Computed values

MnFe2Sn (No. 123) by AM05+SOC => magnetic moment 0.32 μB per atom; vs experiment: MnFe2Sn (P63/mmc): saturation moment per atom 1.468 μB (polycrystal, 10 K)
Ga2Au2Sn (No. 156) by r2SCAN meta-GGA => a-axis lattice constant 4.184 Å, unit-cell parameter c 7.025 Å, volumetric mass density 10.16 g/cc, mean nearest-neighbor separation 2.674 Å
Ir5Pd (No. 164) by MACE-MPA-0 (machine-learned potential) => formation enthalpy 0.03 eV per atom
Ag4CuIn (No. 216) by DFT (PBEsol) => volumetric mass density 9.295 g/cc, mean nearest-neighbor separation 2.831 Å, a-axis lattice constant 7.582 Å, mean distance d_avg of the 6 nearest atoms from the Ag site 2.680 Å
CrFe2S4 (No. 8) by vdW-DF-C09 (remark: doubtful: the cells may be in different spin or electronic states, so their differences needn't come from the stated change) => density of states within about 0.2 eV of the Fermi energy 1.139 states/eV per atom
Ni3Pb4 (No. 12) by DFT (PBEsol) => density of states within about 0.2 eV of the Fermi energy 0.547 states/eV per atom
RbYS2 (R-3m), +2.4% shear strain between [11-20] and [0001] by r2SCAN meta-GGA => mean nearest-neighbor separation 2.891 Å, shortest Y–X distance (X in the first shell) 2.762 Å, longest Y bond length in the first coordination shell 2.780 Å
K4In4As3P (P1) by MS1 (remark: doubtful: it includes the strain energy of another functional's geometry) => formation enthalpy -0.45 eV per atom
Ni2Se3 (No. 63) by r2SCAN meta-GGA => electron effective mass 0.49 m_0
WSnO4 (No. 198) by r2SCAN+rVV10 => calculated smallest direct gap 3.825 eV; vs experiment: band gap 2.7 eV (β (cubic), direct, approximate)
WCo2Zn (P4/mmm), -1.6% biaxial strain in the (001) plane by r2SCAN meta-GGA => out-of-plane strain normal to (001) 2.106 %
In3GaAl2As6 (No. 8), (001)-plane biaxial strain: +2.4% by vdW-DF-cx => cell volume per atom 26.3 Å^3/atom